NiRhSn4 [P4/mmm] was studied in r2SCAN meta-GGA (remark: metallic, and in good metals electrons carry most of the heat), where its Wiedemann–Franz estimate of κe at T = 300 K equals 52 W/m·K, its Pugh's ductility index (B/G) equals 2.62, its longitudinal elastic wave velocity (vl) equals 4.27 km/s, its transverse acoustic velocity equals 2.15 km/s, its mean sound velocity vm equals 2.41 km/s, its TD equals 262 K and its amorphous limit of the lattice thermal conductivity equals 0.63 W/m·K.
cubic TiRh3 [Pm-3m, cubic] was studied in r2SCAN meta-GGA (remark: metallic, and in good metals electrons carry most of the heat), where its Wiedemann–Franz estimate of κe at T = 300 K equals 61 W/m·K, its Pugh's ductility index (B/G) equals 1.81, its longitudinal elastic wave velocity (vl) equals 6.43 km/s, its transverse acoustic velocity equals 3.63 km/s, its mean sound velocity vm equals 4.03 km/s, its TD equals 499 K and its amorphous limit of the lattice thermal conductivity equals 1.3 W/m·K. As measured, it has a Debye temperature of 526 K (calorimetric).
monoclinic Y8Rh5C12 [C2/m, monoclinic] was studied in r2SCAN meta-GGA (remark: metallic, and in good metals electrons carry most of the heat), where its electronic thermal conductivity at 300 K from the Wiedemann–Franz law (PBEsol) equals 7.3 W/m·K, its Pugh's ductility index (B/G) equals 1.87, its longitudinal elastic wave velocity (vl) equals 5.66 km/s, its transverse acoustic velocity equals 3.16 km/s, its mean sound velocity vm equals 3.52 km/s, its TD equals 428 K and its amorphous limit of the lattice thermal conductivity equals 1.1 W/m·K.
Within r2SCAN meta-GGA, tetragonal MgZr2 [I4/mmm, tetragonal] (remark: metallic, and in good metals electrons carry most of the heat) is found to have a Wiedemann–Franz estimate of κe at T = 300 K of 21 W/m·K, a Pugh's ductility index (B/G) of 2.03, a longitudinal elastic wave velocity (vl) of 4.57 km/s, a transverse acoustic velocity of 2.49 km/s, a mean sound velocity vm of 2.78 km/s, a TD of 290 K and an amorphous limit of the lattice thermal conductivity of 0.65 W/m·K.
hexagonal Sc2AsTe [P63/mmc, hexagonal] was studied in r2SCAN meta-GGA (remark: metallic, and in good metals electrons carry most of the heat), where its Wiedemann–Franz estimate of κe at T = 300 K equals 28 W/m·K, its Pugh's ductility index (B/G) equals 1.50, its longitudinal elastic wave velocity (vl) equals 5.34 km/s, its transverse acoustic velocity equals 3.17 km/s, its mean sound velocity vm equals 3.52 km/s, its TD equals 369 K and its amorphous limit of the lattice thermal conductivity equals 0.81 W/m·K.
Within r2SCAN meta-GGA, tetragonal BaZnGa6 [P4/mmm, tetragonal] (remark: metallic, and in good metals electrons carry most of the heat) is found to have a Wiedemann–Franz estimate of κe at T = 300 K of 37 W/m·K, a Pugh's ductility index (B/G) of 1.76, a longitudinal elastic wave velocity (vl) of 4.04 km/s, a transverse acoustic velocity of 2.29 km/s, a mean sound velocity vm of 2.55 km/s, a TD of 277 K and an amorphous limit of the lattice thermal conductivity of 0.64 W/m·K.
Within r2SCAN meta-GGA, rhombohedral iridium [R-3m, rhombohedral] (remark: metallic, and in good metals electrons carry most of the heat) is found to have a Wiedemann–Franz estimate of κe at T = 300 K of 77 W/m·K, a Pugh's ductility index (B/G) of 2.00, a longitudinal elastic wave velocity (vl) of 5.29 km/s, a transverse acoustic velocity of 2.90 km/s, a mean sound velocity vm of 3.23 km/s, a TD of 397 K and an amorphous limit of the lattice thermal conductivity of 1.0 W/m·K. In experiments on Ir (Fm-3m), the longitudinal speed of sound is 5.38 km/s (298 K) and the transverse speed of sound is 3.29 km/s (polycrystal). In experiments on Ir (fcc), the Debye temperature is 420 K (approximate).
Within r2SCAN meta-GGA, orthorhombic Sr3ZnIn [Cmcm, orthorhombic] (remark: metallic, and in good metals electrons carry most of the heat) is found to have a Wiedemann–Franz estimate of κe at T = 300 K of 10 W/m·K, a Pugh's ductility index (B/G) of 1.46, a longitudinal elastic wave velocity (vl) of 3.22 km/s, a transverse acoustic velocity of 1.93 km/s, a mean sound velocity vm of 2.13 km/s, a TD of 192 K and an amorphous limit of the lattice thermal conductivity of 0.36 W/m·K.
Within r2SCAN meta-GGA, rhombohedral Zr2GaC [R-3m, rhombohedral] (remark: metallic, and in good metals electrons carry most of the heat) is found to have a Wiedemann–Franz estimate of κe at T = 300 K of 32 W/m·K, a Pugh's ductility index (B/G) of 1.56, a longitudinal elastic wave velocity (vl) of 6.18 km/s, a transverse acoustic velocity of 3.63 km/s, a mean sound velocity vm of 4.02 km/s, a TD of 467 K and an amorphous limit of the lattice thermal conductivity of 1.1 W/m·K.
Zr2B [R3m] was studied in r2SCAN meta-GGA (remark: metallic, and in good metals electrons carry most of the heat), where its Wiedemann–Franz estimate of κe at T = 300 K equals 11 W/m·K, its Pugh's ductility index (B/G) equals 2.09, its longitudinal elastic wave velocity (vl) equals 5.67 km/s, its transverse acoustic velocity equals 3.06 km/s, its mean sound velocity vm equals 3.42 km/s, its TD equals 395 K and its amorphous limit of the lattice thermal conductivity equals 0.99 W/m·K.
cubic YMgAuGa [F-43m, cubic] was studied in r2SCAN meta-GGA (remark: metallic, and in good metals electrons carry most of the heat), where its Wiedemann–Franz estimate of κe at T = 300 K equals 47 W/m·K, its Pugh's ductility index (B/G) equals 2.82, its longitudinal elastic wave velocity (vl) equals 3.90 km/s, its transverse acoustic velocity equals 1.91 km/s, its mean sound velocity vm equals 2.15 km/s, its TD equals 234 K and its amorphous limit of the lattice thermal conductivity equals 0.58 W/m·K.
cubic In3S4 [Fd-3m, cubic] was studied in r2SCAN meta-GGA (remark: metallic, and in good metals electrons carry most of the heat), where its Wiedemann–Franz estimate of κe at T = 300 K equals 5.0 W/m·K, its Pugh's ductility index (B/G) equals 5.44, its longitudinal elastic wave velocity (vl) equals 4.05 km/s, its transverse acoustic velocity equals 1.56 km/s, its mean sound velocity vm equals 1.77 km/s, its TD equals 182 K and its amorphous limit of the lattice thermal conductivity equals 0.48 W/m·K.